Simulation summary

- YBi2O4F in P4/mmm: DFT (r2SCAN) average volume per atom 15.4 Å^3/atom
- Tl₂PuBrCl₄ in R3̄m: r²SCAN+rVV10 electron occupation of the 6s subshell per thallium atom 2.0, thallium 6s band centre (filled states only, valence band top at zero) -4.05 eV, electron occupation of the 6p subshell per thallium atom 0.7, electron occupation of the 6d subshell per plutonium atom 1.7, electron occupation of the 5f subshell per plutonium atom 5.3, plutonium 5f band centre (filled states only, valence band top at zero) -0.67 eV
- Cs₂YbFe(CN)₆ in Fm3̄m: hybrid DFT (HSE06) computed electronic band gap 2.57 eV
- LaSc2Zr in Pmmm: DFT (r2SCAN) 450 nm reflectance 55 %, 550 nm reflectance 56 %, 633 nm reflectance 60 %, 650 nm reflectance 60 %
- Rh-Zn-Ga-Sn compound Rh₄Zn₂GaSn in P4/mmm: DFT (r2SCAN) (remark: metallic, and in good metals electrons carry most of the heat) B/G 2.22, v_l 5.46 km s⁻¹, shear sound velocity 2.90 km s⁻¹, mean sound speed 3.24 km s⁻¹, Debye characteristic temperature 399 K, minimum lattice thermal conductivity 1.1 W m⁻¹ K⁻¹
- PbAuCl3 in P21/c: r²SCAN+rVV10 electric field gradient V_zz at Pb -8.59 ×10²¹ V/m², η_Q(Pb) 0.89
- MnGe (manganese monogermanide) in C2/m: DFT (r2SCAN) shear modulus 47.7 GPa, tensile modulus 117 GPa, Poisson's ratio (μ) 0.23, crystal density 6.54 g/cm³, bulk modulus 70.4 GPa, universal anisotropy index A^U 0.80; vs measured: MnGe (cubic B20, P213): bulk modulus 106 GPa (powder, neutron diffraction under pressure)
- Co-Ru-Rh compound CoRuRh₆ in P4/mmm: DFT (r2SCAN) maximum local spin magnetic moment μ_spin within a sphere 2.20 Bohr magnetons
- Ba2Eu(AsO4)2 in R-3m: DFT (r2SCAN) mean atoms-in-molecules (AIM) basin volume for Ba 22.1 Å3, mean atoms-in-molecules (AIM) basin volume for Eu 19.4 Å3, mean atoms-in-molecules (AIM) basin volume for As 7.6 Å3, mean atoms-in-molecules (AIM) basin volume for O 15.0 Å3
- Y₂CF₂ in P3̄m1: DFT (r2SCAN) in-plane (ab) hole effective mass 1.8 mₑ, c-axis hole effective mass 20 mₑ
- Cu₉O₂(PO₄)₄(OH)₂ in P1̄: r²SCAN shifted to the HSE06 gap real part of the refractive index at 589 nm with the electric field 40° off the b axis 1.83, refractive index for 589 nm light polarised at an angle of 9° to the a-axis 1.97, principal refractive index at 589 nm (axis inclined 19° to c) 1.99
- zirconium iron rhodium silicide ZrFeRhSi₂ in I4̄m2: DFT (r2SCAN) Bader partial charge averaged over Zr sites 1.69 e, Bader partial charge averaged over Fe sites -0.07 e, Bader partial charge averaged over Rh sites -1.41 e, Bader partial charge averaged over Si sites -0.11 e
- thallium lanthanum tin chloride TlLaSn₂Cl₈ in P1̄: r²SCAN+rVV10 electron occupation of the 5s subshell per tin atom 1.9, tin 5s band centre (filled states only, valence band top at zero) -4.21 eV, electron occupation of the 5p subshell per tin atom 1.4, electron occupation of the 3p subshell per chlorine atom 5.4, chlorine 3p band centre (filled states only, valence band top at zero) -2.20 eV
- lithium strontium tantalum oxide Li₆Sr₃Ta₂O₁₁ in Pmma: DFT (r2SCAN) VB1–VB2 splitting 0.13 eV
- Hf-Ti-Sn compound Hf₃Ti₃Sn in P6₃/m: DFT (r2SCAN) electron occupation of the 5p subshell per tin atom 3.2, occupied Sn 5p band centre relative to E_F -3.17 eV
- silver ruthenium fluoride Ag₆RuF₁₂ in R3̄: DFT (r2SCAN) elastic constant C11 67.5 GPa, elastic constant C12 50.6 GPa, elastic constant C13 37.4 GPa, elastic constant C33 62.5 GPa, elastic constant C44 6.4 GPa, elastic constant C14 0.7 GPa